C12H25NO5 (P1): calculated and measured properties

Volume. Calculations give 7.86 Å³/atom with r2SCAN+rVV10. Experiment gives 8.26 Å³/atom (120 K, diffraction).